Task: estimate the r²SCAN result for Ni12Sn3Sb2 in I4mm (remark: the magnetic order is undecided).
Answer: maximum on-site magnetic moment 0.11 μ_B, magnetisation μ0M 0.00 T, absolute DOS spin polarization at EF 8 % and energy advantage of parallel spin alignment over the best alternative arrangement 0.0 meV per magnetic atom

Task: estimate the r2SCAN+U result for tetragonal Ba2NiF6 in I4/mmm.
Answer: maximum on-site magnetic moment 1.72 μ_B, magnetisation μ0M 0.00 T and energy advantage of parallel spin alignment over the best alternative arrangement -49 meV per magnetic atom
When it is measured, the ordered moment is 1.9 μB (tetragonal, for Ni, 4.2 K).

Task: estimate the r²SCAN result for orthorhombic VW2B4 in Immm.
Answer: maximum on-site magnetic moment 0.46 μ_B, magnetisation μ0M 0.00 T, absolute DOS spin polarization at EF 0.0 % and energy advantage of parallel spin alignment over the best alternative arrangement -10 meV per magnetic atom

Task: estimate the r²SCAN result for tetragonal neptunium trioxide (NpO3) in I4/mcm.
Answer: maximum on-site magnetic moment 0.93 μ_B, magnetisation μ0M 0.00 T and energy advantage of parallel spin alignment over the best alternative arrangement -21.6 meV per magnetic atom

Task: estimate the r²SCAN result for hexagonal Y2Sn in P63/mmc.
Answer: maximum on-site magnetic moment 0.61 μ_B, magnetisation μ0M 0.24 T, absolute DOS spin polarization at EF 17 % and energy advantage of parallel spin alignment over the best alternative arrangement 27 meV per magnetic atom

Q: What does r²SCAN give for cubic UPb3 in Pm-3m?
A: The maximum on-site magnetic moment is 2.77 μ_B, the magnetisation μ0M is 0.00 T, the absolute DOS spin polarization at EF is 0.0 % and the energy advantage of parallel spin alignment over the best alternative arrangement is -428 meV per magnetic atom.
Measurements on UPb3 (Pm-3m) find an ordered moment of 1.7 μB (AuCu3 type, for U, neutron diffraction or Mössbauer).

Task: estimate the r²SCAN result for trigonal EuAlSiH in P3m1 (remark: the magnetic order is undecided).
Answer: maximum on-site magnetic moment 6.62 μ_B, magnetisation μ0M 1.16 T, absolute DOS spin polarization at EF 13 % and energy advantage of parallel spin alignment over the best alternative arrangement 1 meV per magnetic atom

Task: estimate the r2SCAN+rVV10 result for tetragonal Yb2MgSi2 in P4/mbm.
Answer: maximum on-site magnetic moment 0.33 μ_B, magnetisation μ0M 0.00 T, absolute DOS spin polarization at EF 0.0 % and energy advantage of parallel spin alignment over the best alternative arrangement -5 meV per magnetic atom

Task: estimate the r²SCAN result for orthorhombic Er2Co2Pb in Cmmm (remark: 4f moments left out).
Answer: maximum on-site magnetic moment 1.60 μ_B, magnetisation μ0M 0.00 T, absolute DOS spin polarization at EF 0.0 % and energy advantage of parallel spin alignment over the best alternative arrangement -57.1 meV per magnetic atom

Q: What does HSE06+D3 give for trigonal TiBrCl in P-3m1?
A: The maximum on-site magnetic moment is 1.30 μ_B and the magnetisation μ0M is 0.00 T.

Q: What does r2SCAN+rVV10 give for tetragonal NbRuBi in I4/mmm (remark: the magnetic order is undecided)?
A: The maximum on-site magnetic moment is 0.58 μ_B, the magnetisation μ0M is 0.00 T, the absolute DOS spin polarization at EF is 0.0 % and the energy advantage of parallel spin alignment over the best alternative arrangement is -1.9 meV per magnetic atom.

Q: What does r²SCAN give for tetragonal MgFe2Ge2 in I4/mmm?
A: The maximum on-site magnetic moment is 2.44 μ_B, the magnetisation μ0M is 0.68 T, the absolute DOS spin polarization at EF is 6 % and the energy advantage of parallel spin alignment over the best alternative arrangement is 34 meV per magnetic atom.

Q: What does r²SCAN give for Ce2CoGe in Pmmn (remark: the magnetic order is undecided)?
A: The maximum on-site magnetic moment is 1.03 μ_B, the magnetisation μ0M is 0.16 T, the absolute DOS spin polarization at EF is 32 % and the energy advantage of parallel spin alignment over the best alternative arrangement is 2 meV per magnetic atom.

Task: estimate the rev-vdW-DF2 result for monoclinic AgPb7I16 in C2/m (remark: the magnetic order is undecided).
Answer: maximum on-site magnetic moment 0.18 μ_B, magnetisation μ0M 0.01 T and energy advantage of parallel spin alignment over the best alternative arrangement -2 meV per magnetic atom

Q: What does r²SCAN give for hexagonal Sc3OsPt2Sn3 in P-62m (remark: the magnetic order is undecided)?
A: The maximum on-site magnetic moment is 0.41 μ_B, the magnetisation μ0M is 0.03 T, the absolute DOS spin polarization at EF is 11 % and the energy advantage of parallel spin alignment over the best alternative arrangement is 0.0 meV per magnetic atom.

Task: estimate the r²SCAN result for monoclinic PuCoGa in C2/m.
Answer: maximum on-site magnetic moment 4.50 μ_B, magnetisation μ0M 0.94 T, absolute DOS spin polarization at EF 73 % and energy advantage of parallel spin alignment over the best alternative arrangement 8 meV per magnetic atom

Task: estimate the r²SCAN result for Fe3ZnAlB3 in Cmcm (remark: the magnetic order is undecided).
Answer: maximum on-site magnetic moment 1.61 μ_B, magnetisation μ0M 0.68 T, absolute DOS spin polarization at EF 54 % and energy advantage of parallel spin alignment over the best alternative arrangement 1.9 meV per magnetic atom

Q: What does r2SCAN+U give for 1T-manganese dioxide in P-3m1?
A: The maximum on-site magnetic moment is 2.71 μ_B, the magnetisation μ0M is 1.05 T and the energy advantage of parallel spin alignment over the best alternative arrangement is 1 meV per magnetic atom.
In the lab, MnO2 (rutile, P42/mnm) shows an ordered moment of 2.34 μB (for Mn, neutron scattering).

Q: What does r²SCAN give for monoclinic RhPt2Zn in P2/m (remark: the magnetic order is undecided)?
A: The maximum on-site magnetic moment is 0.31 μ_B, the magnetisation μ0M is 0.08 T, the absolute DOS spin polarization at EF is 3 % and the energy advantage of parallel spin alignment over the best alternative arrangement is 0.1 meV per magnetic atom.

Task: estimate the r2SCAN+rVV10 result for B2 uranium monobismuthide.
Answer: maximum on-site magnetic moment 2.79 μ_B, magnetisation μ0M 0.64 T, absolute DOS spin polarization at EF 52 % and energy advantage of parallel spin alignment over the best alternative arrangement 107 meV per magnetic atom
When UBi (Fm-3m) is measured, the ordered moment is 3 μB (for U, neutron diffraction).

Q: What does r²SCAN give for C40 VSi2 in P6222 (remark: the magnetic order is undecided)?
A: The maximum on-site magnetic moment is 0.18 μ_B, the magnetisation μ0M is 0.06 T, the absolute DOS spin polarization at EF is 16 % and the energy advantage of parallel spin alignment over the best alternative arrangement is 1 meV per magnetic atom.

Q: What does r2SCAN+U give for Sr2MnO4 in I4/mmm?
A: The maximum on-site magnetic moment is 2.55 μ_B, the magnetisation μ0M is 0.00 T and the energy advantage of parallel spin alignment over the best alternative arrangement is -57 meV per magnetic atom.
When it is measured, the ordered moment is 2.42 μB (K2NiF4 type, for Mn, along c, neutron diffraction).

Task: estimate the r²SCAN result for orthorhombic Ni3OsIr2Pt2 in Pmm2.
Answer: maximum on-site magnetic moment 0.77 μ_B, magnetisation μ0M 0.29 T, absolute DOS spin polarization at EF 12 % and energy advantage of parallel spin alignment over the best alternative arrangement 9 meV per magnetic atom

Q: What does r²SCAN give for tetragonal Er5Pt3 in I4/mcm (remark: 4f moments left out)?
A: The maximum on-site magnetic moment is 0.12 μ_B, the magnetisation μ0M is 0.09 T, the absolute DOS spin polarization at EF is 11 % and the energy advantage of parallel spin alignment over the best alternative arrangement is 16 meV per magnetic atom.